Calculated properties

Al6MoO12 (space group R-3)
functional: PBEsol0
elastic constant C33: 394.0 GPa
elastic constant C44: 158.1 GPa
Poisson's ratio (Hill average): 0.279
longitudinal speed of sound in a polycrystal: 9.754 km/s
transverse speed of sound in a polycrystal: 5.404 km/s
elastic Debye temperature: 867.6 K

Na2BeSnP2 (space group P3m1), on the lattice of Na2BeGeP2
functional: N12
elastic constant C33: 79.79 GPa
elastic constant C44: 10.90 GPa
Poisson's ratio (Hill average): 0.295
longitudinal speed of sound in a polycrystal: 5.276 km/s
transverse speed of sound in a polycrystal: 2.842 km/s
elastic Debye temperature: 354.0 K

BiOF (space group R-3m)
functional: DFT-PBEsol
elastic constant C33: 99.76 GPa
elastic constant C44: 33.91 GPa
Poisson's ratio (Hill average): 0.305
longitudinal speed of sound in a polycrystal: 3.845 km/s
transverse speed of sound in a polycrystal: 2.036 km/s
elastic Debye temperature: 272.8 K

Ta2Au2C (space group R-3m)
functional: DFT-r2SCAN
elastic constant C33: 314.3 GPa
elastic constant C44: 77.47 GPa
Poisson's ratio (Hill average): 0.355
longitudinal speed of sound in a polycrystal: 4.174 km/s
transverse speed of sound in a polycrystal: 1.977 km/s
elastic Debye temperature: 266.3 K

Mg4Pt2PdAg (space group R-3m)
functional: DFT-PBEsol
elastic constant C33: 202.4 GPa
elastic constant C44: 26.38 GPa
Poisson's ratio (Hill average): 0.380
longitudinal speed of sound in a polycrystal: 3.999 km/s
transverse speed of sound in a polycrystal: 1.758 km/s
elastic Debye temperature: 235.0 K

Ba2TaTiO6 (space group P4/mmm)
functional: DFT-PBEsol
elastic constant C33: 327.1 GPa
elastic constant C44: 102.7 GPa
Poisson's ratio (Hill average): 0.249
longitudinal speed of sound in a polycrystal: 6.582 km/s
transverse speed of sound in a polycrystal: 3.807 km/s
elastic Debye temperature: 534.2 K

Y3As2 (space group R-3m)
functional: DFT-PBEsol
elastic constant C33: 105.9 GPa
elastic constant C44: 17.01 GPa
Poisson's ratio (Hill average): 0.318
longitudinal speed of sound in a polycrystal: 4.204 km/s
transverse speed of sound in a polycrystal: 2.174 km/s
elastic Debye temperature: 241.8 K

Ta2NbMo3 (space group R-3m)
functional: DFT-r2SCAN
elastic constant C33: 337.2 GPa
elastic constant C44: 66.42 GPa
Poisson's ratio (Hill average): 0.356
longitudinal speed of sound in a polycrystal: 5.265 km/s
transverse speed of sound in a polycrystal: 2.490 km/s
elastic Debye temperature: 322.2 K

Hf6NO (space group R-3)
functional: DFT-r2SCAN
elastic constant C33: 276.0 GPa
elastic constant C44: 102.8 GPa
Poisson's ratio (Hill average): 0.264
longitudinal speed of sound in a polycrystal: 4.581 km/s
transverse speed of sound in a polycrystal: 2.595 km/s
elastic Debye temperature: 332.5 K

LiAcFeH6 (space group P3m1)
functional: DFT-PBEsol
elastic constant C33: 109.6 GPa
elastic constant C44: 16.73 GPa
Poisson's ratio (Hill average): 0.323
longitudinal speed of sound in a polycrystal: 4.229 km/s
transverse speed of sound in a polycrystal: 2.162 km/s
elastic Debye temperature: 339.5 K

CsAgPtF6 (space group P312)
functional: DFT-r2SCAN
elastic constant C33: 22.52 GPa
elastic constant C44: 10.85 GPa
Poisson's ratio (Hill average): 0.405
longitudinal speed of sound in a polycrystal: 2.514 km/s
transverse speed of sound in a polycrystal: 1.004 km/s
elastic Debye temperature: 122.6 K

ScIn3C3 (space group P63/mmc)
functional: DFT-PBEsol
elastic constant C33: 181.0 GPa
elastic constant C44: 72.04 GPa
Poisson's ratio (Hill average): 0.254
longitudinal speed of sound in a polycrystal: 5.793 km/s
transverse speed of sound in a polycrystal: 3.329 km/s
elastic Debye temperature: 444.8 K

InAl5PSb5 (space group P3m1)
functional: DFT-r2SCAN
elastic constant C33: 115.8 GPa
elastic constant C44: 27.90 GPa
Poisson's ratio (Hill average): 0.269
Vickers hardness (empirical estimate): 4.693 GPa
longitudinal speed of sound in a polycrystal: 4.795 km/s
transverse speed of sound in a polycrystal: 2.697 km/s

NiTl2F6 (space group P-3m1)
functional: DFT-PBEsol
elastic constant C33: 39.05 GPa
elastic constant C44: 6.54 GPa

Hf2PtNiSi2 (space group R3m), on the lattice of Ti2PtNiSi2
functional: DFT-r2SCAN
elastic constant C33: 408.0 GPa
elastic constant C44: 102.1 GPa
Poisson's ratio (Hill average): 0.327
longitudinal speed of sound in a polycrystal: 5.744 km/s
transverse speed of sound in a polycrystal: 2.914 km/s
elastic Debye temperature: 389.4 K

SrMgPd2Hg (space group I-4m2), on the lattice of SrMgPd2Zn
functional: DFT-PBEsol
elastic constant C33: 155.6 GPa
elastic constant C44: 22.19 GPa
Poisson's ratio (Hill average): 0.401
longitudinal speed of sound in a polycrystal: 3.816 km/s
transverse speed of sound in a polycrystal: 1.552 km/s
elastic Debye temperature: 191.8 K

RbRhS2 (space group R3m), on the lattice of CsRhS2
functional: DFT-PBEsol
elastic constant C33: 80.79 GPa
elastic constant C44: 22.31 GPa
Poisson's ratio (Hill average): 0.259
longitudinal speed of sound in a polycrystal: 4.450 km/s
transverse speed of sound in a polycrystal: 2.538 km/s
elastic Debye temperature: 301.2 K

BaLi4GeSi2 (space group P4/mmm)
functional: DFT-PBEsol
elastic constant C33: 42.37 GPa
elastic constant C44: 12.60 GPa
Poisson's ratio (Hill average): 0.278
longitudinal speed of sound in a polycrystal: 4.254 km/s
transverse speed of sound in a polycrystal: 2.361 km/s
elastic Debye temperature: 282.8 K

BaMg4GeSi2 (space group P4/mmm)
functional: DFT-r2SCAN
elastic constant C33: 108.4 GPa
elastic constant C44: 50.78 GPa
Poisson's ratio (Hill average): 0.165
longitudinal speed of sound in a polycrystal: 5.991 km/s
transverse speed of sound in a polycrystal: 3.793 km/s
elastic Debye temperature: 437.7 K

CdAl2Te4 (space group P-42m), on the lattice of ZnAl2Te4
functional: DFT-PBEsol
elastic constant C33: 55.65 GPa
elastic constant C44: 22.64 GPa
Poisson's ratio (Hill average): 0.322
longitudinal speed of sound in a polycrystal: 3.575 km/s
transverse speed of sound in a polycrystal: 1.832 km/s
elastic Debye temperature: 197.0 K

AgCu2AsSe4 (space group I-42m), on the lattice of AgCu2SbSe4
functional: DFT-PBEsol
elastic constant C33: 65.88 GPa
elastic constant C44: 27.12 GPa
Poisson's ratio (Hill average): 0.322
longitudinal speed of sound in a polycrystal: 3.772 km/s
transverse speed of sound in a polycrystal: 1.933 km/s
elastic Debye temperature: 225.0 K

ScCu3P2 (space group P-3m1), on the lattice of YCu3P2
functional: DFT-HSE06
elastic constant C33: 97.49 GPa
elastic constant C44: 28.53 GPa
Poisson's ratio (Hill average): 0.347
longitudinal speed of sound in a polycrystal: 4.732 km/s
transverse speed of sound in a polycrystal: 2.290 km/s
elastic Debye temperature: 310.1 K

Zr2Te (space group P63/mmc), on the lattice of Ti2Te
functional: DFT-r2SCAN
elastic constant C33: 327.1 GPa
elastic constant C44: 87.98 GPa
Poisson's ratio (Hill average): 0.376
longitudinal speed of sound in a polycrystal: 5.515 km/s
transverse speed of sound in a polycrystal: 2.463 km/s
elastic Debye temperature: 303.8 K

RbAuC2 (space group P4/mmm)
functional: DFT-PBEsol
elastic constant C33: 403.3 GPa
elastic constant C44: 1.11 GPa
Poisson's ratio (Hill average): 0.292

Ti3Co4Ag (space group R-3m)
functional: DFT-PBEsol
elastic constant C33: 287.8 GPa
elastic constant C44: 41.22 GPa
Poisson's ratio (Hill average): 0.389
longitudinal speed of sound in a polycrystal: 5.675 km/s
transverse speed of sound in a polycrystal: 2.418 km/s
elastic Debye temperature: 349.6 K

CO2 (carbon dioxide) (space group I-42d)
functional: DFT (LDA)
elastic constant C33: 321.9 GPa
elastic constant C44: 181.5 GPa
Poisson's ratio (Hill average): 0.180
longitudinal speed of sound in a polycrystal: 10.08 km/s
transverse speed of sound in a polycrystal: 6.292 km/s
elastic Debye temperature: 1061 K
lab value: CO2 (Pa-3): Poisson's ratio = 0.26 (80 K), longitudinal speed of sound = 2.9 km/s (80 K, sound velocity measurement by Yamashita and Kato), transverse speed of sound = 1.65 km/s (80 K, sound velocity measurement by Yamashita and Kato), Debye temperature = 151.8 K (calorimetric, low-temperature limit)

Mg2CuAlS4 (space group I-42m), on the lattice of Mg2CuAlSe4
functional: DFT-PBEsol
elastic constant C33: 60.13 GPa
elastic constant C44: 29.09 GPa
Poisson's ratio (Hill average): 0.222
longitudinal speed of sound in a polycrystal: 5.106 km/s
transverse speed of sound in a polycrystal: 3.054 km/s
elastic Debye temperature: 350.5 K

Pt4Pd4Ga (space group I4/mmm), on the lattice of Pt4Ni4Ga
functional: DFT-r2SCAN
elastic constant C33: 503.5 GPa
elastic constant C44: 147.1 GPa
Poisson's ratio (Hill average): 0.385
longitudinal speed of sound in a polycrystal: 5.572 km/s
transverse speed of sound in a polycrystal: 2.412 km/s
elastic Debye temperature: 344.2 K

SrMnSO6 (space group P312)
functional: DFT-HSE06
elastic constant C33: 173.9 GPa
elastic constant C44: 49.14 GPa
largest spin moment on one atom: 2.709 μB
Poisson's ratio (Hill average): 0.282
longitudinal speed of sound in a polycrystal: 7.199 km/s
transverse speed of sound in a polycrystal: 3.965 km/s

Zr5Ga2C3 (space group R-3m)
functional: DFT-PBEsol
elastic constant C33: 246.0 GPa
elastic constant C44: 96.82 GPa
Poisson's ratio (Hill average): 0.216
longitudinal speed of sound in a polycrystal: 6.560 km/s
transverse speed of sound in a polycrystal: 3.950 km/s
elastic Debye temperature: 517.6 K

SrLa2PbO6 (space group R-3)
functional: DFT-HSE06
elastic constant C33: 127.1 GPa
elastic constant C44: 34.56 GPa
Poisson's ratio (Hill average): 0.281
longitudinal speed of sound in a polycrystal: 4.723 km/s
transverse speed of sound in a polycrystal: 2.606 km/s
elastic Debye temperature: 338.6 K

SrCuSeF (space group P4/nmm)
functional: DFT (LDA)
elastic constant C33: 94.19 GPa
elastic constant C44: 33.75 GPa
Poisson's ratio (Hill average): 0.313
longitudinal speed of sound in a polycrystal: 4.461 km/s
transverse speed of sound in a polycrystal: 2.326 km/s
elastic Debye temperature: 302.3 K